Simulation summary

zinc-blende SiGe by PET-OMAD-S (machine-learned potential) => volume 21.2 Å³/atom
Zn2SeTe in P-4m2 by PET-MAD-S 1.6 (machine-learned potential) => mean lattice thermal conductivity at 300 K 15.62 W/(m K), lattice thermal conductivity across the c axis at 300 K 15.86 W/(m K), lattice thermal conductivity along the c axis at 300 K 15.15 W/(m K), mean lattice thermal conductivity at 300 K with a single isotope of each element 16.33 W/(m K)
rock-salt zinc(II) oxide in Fm-3m by PBE => volume 10.1 Å³/atom [measured: ZnO (P63mc): volume = 11.80 Å³/atom (diffraction)]
L12 AuCu3 in Pm-3m, at 12 GPa by LDA => volume 11.8 Å³/atom [measured: AuCu3 (Pm-3m) at ambient pressure: volume = 13.08 Å³/atom (diffraction)]